First-principles data

* wurtzite aluminum nitride: PET-OMAD-S (machine-learned potential) mean atomic volume 10.5 Å³/atom; vs observed: volume 10.43 Å³/atom (diffraction)
* orthorhombic PbSi2Ge3 (Imm2), (010) surface, 18.3-Å-thick slab: SevenNet-0 (machine-learned potential) surface energy σ 0.72 J/m2
* Ge2N2O (Cc): DFT (PBEsol) (remark: doubtful) ΔH_f -0.64 eV per atom
* L12 Pt3Mn (Pm-3m), (111) surface, 4.5 Å film: RPBE (remark: doubtful) electronic DOS in a window of about ±0.2 eV centered on the Fermi energy 1.029 states/eV per atom, spin polarization ratio near the Fermi energy -4.44 %
* CoAg2Cu (Cm): DFT (PBEsol) electronic DOS in a window of about ±0.4 eV centered on the Fermi energy 0.943 states/eV per atom, spin polarization ratio near the Fermi energy -66.91 %, max. atomic spin moment m_s 1.703 μ_B
* triclinic In3Ga2AlP6 (P1): DFT (PBEsol) lattice parameter along the a axis 5.649 Å, b-axis length 6.947 Å, length of lattice vector c 8.013 Å
* rock-salt silver chloride, (110) surface, 21.2-Å-thick slab: HSE06@PBE valence band maximum below the vacuum level 6.57 eV; vs observed: AgCl (Fm-3m): ionisation energy 6 eV (photoemission threshold)
* monoclinic In4GaAlAsP5 (Cm): PET-OMAD-S (machine-learned potential) incompressibility 68 GPa
* PtMo3Te4Se4 (Pm): DFT (PBE) (remark: doubtful: it includes the strain energy of another functional's geometry) ΔH_f -0.29 eV per atom
* tetragonal BeCdSn2P4 (I-4), (100) surface, 14.2-Å-thick slab: HSE06@PBE calculated E_g^dir 0.720 eV
* tetragonal BaSrZr2O6 (I-42m): SevenNet-l3i5 (machine-learned potential) ΔH_f -3.23 eV per atom
* monoclinic BaSrF2I2 (P21/m), O-on-F substitution (next to 1 Ba, 2 F and 2 Sr), on 1 of 8 sublattice sites: DFT (PBEsol) lattice parameter along the a axis 7.529 Å, b-axis length 4.622 Å, length of lattice vector c 11.79 Å, average nearest-neighbor distance at the 5-coordinate dopant site 2.654 Å, ΔV_atom/V_atom -1.032 %
* orthorhombic ordered Sc0.25Al0.75N (Pmm2), Sn-on-Al substitution (site 2 of 2), on 1 of 12 sublattice sites: r2SCAN meta-GGA calculated max. energy gap near E_F 2.930 eV, calculated gap between the highest occupied and lowest unoccupied levels 0.000 eV
* TiNbRu4Al2 (R-3m): SevenNet-l3i5 (machine-learned potential) mean atomic volume 14.6 Å³/atom
* CdZnGa4O8 (F-43m), neutral O vacancy (next to 1 Cd and 3 Ga), 28-atom cell: DFT (PBEsol) mean outward NN displacement Δr around the defect -0.133 Å, max. displacement of host atoms 0.596 Å
* Pt2Co5Ni (Immm): MACE-MPA-0 (machine-learned potential) ΔH_f -0.03 eV per atom